{"formula": "2H-TaS₂", "case": "two-dimensional structure, number of layers: 1", "xc": "AM05", "electron work function [eV]": 5.87, "measured": "TaS2 (P63/mmc): work function = 5.6 eV"}
{"formula": "RuSbS(0 0 1) surface", "sg": "P2₁/c, #14", "case": "11.5 Å slab", "xc": "PBEsol", "electron work function [eV]": 4.67}
{"formula": "PtPd₃Ni₂Si₃(0 1 0) surface", "sg": "Amm2, #38", "case": "21.2 Å slab", "xc": "PBE", "electron work function [eV]": 4.55}
{"formula": "L12 Ni₃Fe(1 1 1) surface", "case": "10.2 Å slab", "xc": "vdW-DF-C09", "electron work function [eV]": 5.05}